10 µm of 4H-BN, doped to 2e15 cm⁻³ / VASP (PBE) / breakdown voltage: 4750 V / peak E-field at breakdown: 5.01 MV/cm / hole ionization threshold: 7.13 eV
YbHCl in P4/nmm / r²SCAN / theoretical density: 7.17 g/cm^3 / signed distance to the hull of all other phases (positive above): -28 meV/atom / crystal binding energy relative to isolated atoms: 3.58 eV per atom [experiment: density 6.875 g/cm³ (PbFCl type (matlockite), single crystal, X-ray density, single-crystal X-ray diffraction)]
Ba$_{3}$ZrO$_{5}$ in P4/mmm / GGA-PBE / theoretical density: 5.83 g/cm^3 / signed distance to the hull of all other phases (positive above): 13 meV/atom / crystal binding energy relative to isolated atoms: 6.00 eV per atom
LaScRu4 in P-3m1 / GGA-PBE / magnetic moment: 0.0 μB/atom
KTa$_{3}$N$_{5}$ in Cmcm / GGA-PBE / atomic volume: 13 A^3/atom
PbNbS2 in P3m1 / r²SCAN / magnetic moment: 0.0 μB/atom
CuCrO$_{4}$ in Cmcm, neutral Vac$_\text{O}$ / r2SCAN+U / M$_{tot}$(with vacancy) − M$_{tot}$(pristine): 0.84 Bohr magnetons
Hf$_{7}$N$_{8}$ in R$\bar{3}$m / r²SCAN / formation energy from the elements: -1.8 eV per atom
LaCo$_{4}$B$_{4}$ in P4$_{2}$/n, H$_\text{i}$ / r²SCAN / binding energy of a single interstitial H atom: -0.46 eV / volume change on inserting one H atom: 2.8 Å^3 / change in the cell's net magnetic moment due to a single hydrogen interstitial: 0.96 Bohr magnetons
KSiHS in Pnma / r2SCAN+rVV10 / atomic volume: 20 A^3/atom
Mg$_{3}$Pd$_{2}$Au$_{2}$ in I4/mmm / r²SCAN / atomic volume: 16 A^3/atom
SnS, doped with 10^15.6 cm⁻³ Ag, grown at 300 °C with anion share 1 and 10^0 bar of hydrogen, annealed at 250 °C / VASP (PBEsol with hybrid band edges) (remark: hydrogen from H2 or its compound with the anion, whichever gives it the lower chemical potential; an upper limit) / compensating charge density (log10 of the value in cm⁻³): 12
orthorhombic MnFeP in Pnma / r²SCAN / computed band-gap energy: 0.0 eV
rock-salt LaSb in Fm$\bar{3}$m, (100) surface plane / RPBE / adsorption energy of intact N$_{2}$ (RPBE): -0.10 eV / RPBE dissociative adsorption energy of N$_{2}$ (adjacent fragments): 1.22 eV
Zr$_{3}$AuO in Cmcm / r²SCAN / atomic volume: 18 A^3/atom
MgBr2 in P-3m1 / HSE06 / computed band-gap energy: 5.6 eV [experiment: band gap 8.2 eV]
NaAlGe$_{3}$O$_{8}$ in Cm / PET-MAD, harmonic (on a structure that the potential relaxed and DFT didn't) / lowest Γ-point optical phonon frequency from a machine-learned potential (negative if imaginary): -45 cm⁻¹ / maximum phonon frequency at Γ from a machine-learned interatomic potential (no NAC): 853 cm⁻¹ / minimum phonon frequency over cell-doubling q-points with a machine-learned interatomic potential (negative values denote imaginary frequencies): -44 cm⁻¹ / frequency of the most unstable phonon mode with a machine-learned interatomic potential (negative, or 0 if all modes are stable): -45 cm⁻¹ / highest phonon frequency from a machine-learned interatomic potential: 879 cm⁻¹
CaCdSi in P6$_{3}$/mmc, (10$\bar{1}$2) surface plane / r²SCAN (remark: perhaps lowered by a distortion) / surface energy: 0.8 J/m²
4H-SiC grown at T = 1700 °C with anion share 1 and doped with Ga to 10^17 cm^-3 / VASP (PBEsol) / log10 hole carrier concentration (cm-3): 16.73 / thermal ionisation energy of the acceptor: 0.160 eV / supersaturation Δμ: -0.964 eV
CaZn$_{25}$OS$_{25}$ in R3 / r²SCAN / computed band-gap energy: 2.5 eV
Ca$_{6}$InAsO$_{2}$ in Fm$\bar{3}$m / r²SCAN / magnetic moment: 0.0 μB/atom
BaMnCuP$_{2}$ in I$\bar{4}$m2 / r2SCAN+rVV10, for its lowest face / surface energy: 0.84 J/m² / work function: 3.56 eV
hcp Sc, (10$\bar{1}$2) surface plane / GGA-PBE / work function φ: 3.0 eV [experiment: Sc (P63/mmc): work function 3.5 eV]
Np$_{3}$Ge$_{5}$Si$_{2}$ in Cmmm, (010) surface plane / RPBE / RPBE adsorption energy of H: -0.15 eV / ΔE$_{ads}$(CO) at the RPBE level: -1.10 eV / difference in adsorption energy (H minus CO) calculated with the RPBE functional: 0.95 eV